Nb₂TaMo (#35)
functional: DFT-r2SCAN
resistivity at 300 K: 13.6 μΩ cm

NbOBr2I (C2/m)
functional: r2SCAN+D3(BJ)
hole mass (harmonic mean over directions): 1.449 m_e

SnGeSi₆ (#6), strained +2.25% in shear between [100] and [001]
functional: r2SCAN+SOC
energy relative to the unstrained cell: 1.598 meV/atom
shear stress: 1.033 GPa

1T-titanium disulphide, -1% strain applied along the [112̄0] axis
functional: r2SCAN+D3(BJ)
lowest optical phonon at the zone centre (negative if imaginary): 141.1 cm⁻¹

Ir₂AlSi (#225)
functional: DFT-r2SCAN
lowest optical phonon at the zone centre (negative if imaginary): 115.4 cm⁻¹

Ti3CoIr2Al6 (Cmmm), at 20 GPa
functional: DFT-r2SCAN
lowest optical phonon at the zone centre (negative if imaginary): 127.5 cm⁻¹

La3AsS2 (Immm)
functional: MS-PBEl
density of states within about 0.2 eV of the Fermi level: 0.436 states/eV per atom

infinite-layer SrCuO2 (P4/mmm), +2.25% uniaxial strain along [100]
functional: DFT-PBEsol
calculated band gap: 0.00 eV
experiment: SrCuO2 (Cmcm): optical gap = 1.42 eV (roughly, for light polarised along the Cu–O chains, at 300 K, by optical absorption and photoreflectance, on a single crystal)

BaNiBr₆ (#166)
functional: DFT-r2SCAN
volume: 29.4 Å³ per atom

BeZn₃S₃Se (#160)
functional: PET-OMat-S+D3(BJ) (machine-learned potential)
lowest optical phonon at the zone centre (negative if imaginary): 82.04 cm⁻¹
mean lattice thermal conductivity at 300 K: 17.38 W/(m K)
lattice thermal conductivity across the c axis at 300 K: 16.78 W/(m K)
lattice thermal conductivity along the c axis at 300 K: 18.58 W/(m K)
mean lattice thermal conductivity at 300 K with a single isotope of each element: 18.39 W/(m K)

Au3GeS4 (I-42m)
functional: SOGGA
energy of formation: 0.00 eV per atom

Ga₂NP (#156), +2.4% biaxial (101̄0) strain at constant perpendicular cell length
functional: DFT-PBEsol
remark: doubtful
electron-phonon coupling constant λ: 0.178
electrons' mean free path at 300 K: 23.05 nm

3C-BaOsO₃, 16 GPa
functional: DFT-PBEsol
remark: without LO-TO splitting
top optical phonon: 720 cm⁻¹

Al₃P₂As (#119)
functional: HSE06@PBE
calculated smallest direct gap: 2.585 eV

vanadium(V) fluoride (#9), 0.5 GPa
functional: rVV10
remark: doubtful: two programs disagree under rVV10
volume: 13.6 Å³ per atom
experiment: VF5 (Pnma) at ambient pressure: volume = 14.16 Å³/atom (diffraction)

arsenopyrite-type iridium dinitride
functional: DFT-HSE06
remark: without LO-TO splitting
top optical phonon: 973 cm⁻¹